First-principles data

With DFT-r2SCAN, we obtain for tetragonal La$_2$V$_2$O$_3$Te$_2$ [No. 139] a volume of 19 Å³/atom.

With DFT-PBE, we obtain for KBH4 [P4/nmm] a volume of 12 Å³/atom. In the lab, KBH4 (P42/nmc) shows a volume of 12.01 Å³/atom (diffraction).

Calculations on monoclinic MgScTa$_2$N$_5$ [No. 8] with r2SCAN+rVV10 yield a volume of 12 Å³/atom.

With r2SCAN+U, we obtain for Fe2GaF3 [C2] a volume of 17 Å³/atom.

With DFT-r2SCAN, we obtain for triclinic Fe$_4$GeN$_5$ [No. 1] a volume of 11 Å³/atom.

Calculations on Hf3Ni3Sb4 [I-43d] with r2SCAN+rVV10 yield a volume of 18 Å³/atom.

With rev-vdW-DF2, we obtain for ZrNF [P3m1] a volume of 15 Å³/atom.

With DFT-PBE, we obtain for tetragonal Gd$_2$ScCu [No. 139] a volume of 25 Å³/atom.